DFT results

monoclinic CCu2La2Si2 (C2/m, monoclinic) | DFT (r2SCAN) | mean distance from the Cu site to its first shell of neighbours 1.961 Å
Mg4CoPd2Ag (R-3m) | DFT (r2SCAN) (remark: not the ground state) | calculated band gap 0.00 eV
InB7N8 (Imm2) | r2SCAN+D3(BJ) | volume 10.3 Å³ per atom
PdS6Br2 (P-1), +0.5% uniaxial strain along [001] | DFT (LDA) | hole mass (harmonic mean over directions) 1.306 m_e
Pb2MoO5 (I4mm) | DFT (r2SCAN) | formation energy -1.74 eV per atom; vs expt.: Pb2MoO5 (C2/m): formation enthalpy -1274 kJ/mol (298.15 K, solution calorimetry)
tetragonal CaCrGe2Ir (I-4m2, tetragonal) | BLYP | density of states within about 0.2 eV of the Fermi level 0.439 states/eV per atom | spin polarisation near the Fermi level 11.44 % | largest spin moment on one atom 2.657 μB
triclinic C10H24Cu2N4O8 (P-1, triclinic), at p = 1 GPa | rVV10 (remark: not the ground state; doubtful: two programs disagree under rVV10) | electron effective mass 3.12 electron masses
monoclinic Ge4VW (C2/m, monoclinic), -1.6% (100) biaxial strain | vdW-DF2 | calculated band gap 0.00 eV
V3S2Te4 (P3m1) | r2SCAN+SOC | magnetic moment 0.36 μB per atom
Zr4Te5S (C2/m) | rMGGAC (remark: doubtful) | density of states within about 0.2 eV of the Fermi level 0.335 states/eV per atom
trigonal HfPt2S2Se4 (P-3m1, trigonal) | rev-vdW-DF2 | volume 21.7 Å³ per atom
BiNS2F6 (Cmmm) | HSE06+D3 | calculated band gap 3.06 eV
monoclinic Co4Fe3Pd (Pm, monoclinic) | DFT-PBEsol | magnetic moment 1.87 μB per atom
rhombohedral GeO3Sn (R-3, rhombohedral), -1% [11-20] uniaxial strain | r2SCAN+rVV10 | mean transverse strain 0.325 %
C10H4N2S2 (P-1), +1% biaxial strain in the (010) plane | HSE06+D3 | longest distance from N to its first shell of neighbours 1.158 Å
monoclinic Pd5Pt2 (C2/m, monoclinic), -1% (001) biaxial strain | WC | density of states within about 0.2 eV of the Fermi level 1.972 states/eV per atom